Formula  Space group  System  Theory  Remark  Result  observed
SrCa5Te6  C2/m  -  MACE-MPA-0 (machine-learned potential)  -  enthalpy of formation -1.69 eV per atom  -
titanium orthosilicate (TiSiO4)  Pmc2_1  -  r2SCAN  -  cell volume per atom 13.3 Å³/atom  -
β-tungsten diphosphide  -  biaxially strained by +2% in the (100) plane  PBEsol  without LO-TO splitting  maximum zone-center phonon frequency (no LO-TO splitting) 506 cm^-1  unstrained WP2 (Cmc21): highest zone-centre phonon = 550 cm⁻¹ (single crystal, Raman scattering)
ordered ReSTe0.5Se0.5  Imm2  -  PBEsol  -  N(E) within ~0.4 eV of E_F 0.199 states/eV per atom; isotropic shear modulus μ (Hill approximation) 48.91 GPa; E_VRH 123.8 GPa; maximum zone-centre vibrational frequency of the computational cell 457.5 cm^-1; energy relative to the composition-weighted average of ReSTe and ReSSe in their F-43m forms 11.68 meV/atom; Hill-averaged Poisson ratio 0.265  -
ordered Zr0.25Ti0.75TaSi  I4mm  -  r²SCAN+SOC  -  cell volume per atom 16.9 Å³/atom  -
CuTl3As2Se2  P-4m2  -  SCAN0  doubtful: the k-mesh, or the interpolation on it, may be too coarse  calculated direct band gap 0.433 eV  -
strontium selenate (SrSeO4)  I4_1/a  (001) plane strained biaxially by -2.25%, remaining dimensions unchanged  r2SCAN  -  static ε_r 8.9  -
Pb5Sb2OTe  P4/mmm  -  HSE06  -  lowest optical phonon frequency at Γ (imaginary shown as negative) -127.1 cm^-1  -
platinum disulphide (PtS2)  P6_3mc  biaxially strained by -0.8% in the (0001) plane  PET-OMAD-S+D3(BJ) (machine-learned potential)  doubtful: it relaxed to a cell whose proportions differ from the given one's by over 8%  cell volume per atom 17.1 Å³/atom  unstrained PtS2 (P-3m1): volume = 18.26 Å³/atom (diffraction)
Mo3W4  R3m  -  EAM (force field)  -  incompressibility 294 GPa  -
Cu2GaZr  P4/mmm  -  r2SCAN  -  volumetric mass density 7.751 g/cm^3; avg. NN distance r_NN 2.775 angstrom; length of lattice vector a 4.011 angstrom; lattice parameter c 3.835 angstrom; average nearest-neighbor distance at the 12-coordinate Cu site 2.795 angstrom  -
NTi3  Cmmm  fixed Ti3O cell  MACE-MPA-0 (machine-learned potential)  -  lowest optical phonon frequency at Γ (imaginary shown as negative) 125.4 cm^-1  -